At the hybrid DFT (HSE06) level, Hg3Zn2S5 [R3m] (on the lattice of Hg3Zn2Se5) shows a calculated band gap of 0.8 eV. According to PET-OMat-S (machine-learned potential), W3Pd [Pm-3n] has a longitudinal speed of sound in a polycrystal of 4.362 km/s, a transverse speed of sound in a polycrystal of 1.708 km/s and an elastic Debye temperature of 229.1 K. According to r2SCAN+rVV10, Ga2S2Te [R3m] (on the lattice of Sb2S2Te) has a mean distance to the nearest neighbour of 2.651 Å and a mean distance from the Ga site to its 6 nearest neighbours of 2.728 Å. According to DFT (r2SCAN), BaCaZnAs₂ [Cmc2₁, No. 36] has a hole mass (harmonic mean over directions) of 0.363 m_e. According to RPA@r2SCAN, Zr₂AlN [R3̄m, No. 166] has an energy of formation of -1.1 eV/atom. According to DFT (r2SCAN), MgYNi₂Si₂ [P3̄m1, No. 164] has a resistivity from phonons at 300 K (in the basal plane) of 16.49 μΩ cm, a resistivity from phonons at 300 K (along c) of 42.11 μΩ cm, an electron-phonon coupling constant λ of 0.522 and an electrons' mean free path at 300 K of 5.976 nm. At the PET-MAD-S 1.6+D3(BJ) (machine-learned potential) level, HgZn₅Te₆ [P3m1, No. 156] (remark: without LO-TO splitting) shows a top optical phonon of 206 cm-1. At the DFT (r2SCAN) level, La₂LuAlO₆ [R3̄, No. 148] shows a density of 7.504 g/cm³, a mean distance to the nearest neighbour of 2.044 Å, a lattice constant a of 5.694 Å, a lattice constant c of 13.61 Å and a mean distance from La to its 6 nearest neighbours of 2.571 Å. At the mBEEF level, VPd₃Se₄ [P4̄3m, No. 215] (at the lattice parameters of VNi₃Se₄) shows a calculated band gap of 0.0 eV. According to PBEsol+SOC, In₇Sn₂ [P3̄1m, No. 162] has a density of states within about 0.4 eV of the Fermi level of 0.456 states/eV per atom. At the GFN1-xTB (tight binding) level, white tin (tin) ((100) plane strained biaxially by -0.8%) (remark: doubtful) shows a volume of 23 Å³/atom. When unstrained Sn (I41/amd) is measured, the volume is 27.06 Å³/atom (298 K, diffraction). According to HISS, NiCuBi₂ [P3̄m1, No. 164] (remark: without LO-TO splitting) has a top optical phonon of 190 cm-1.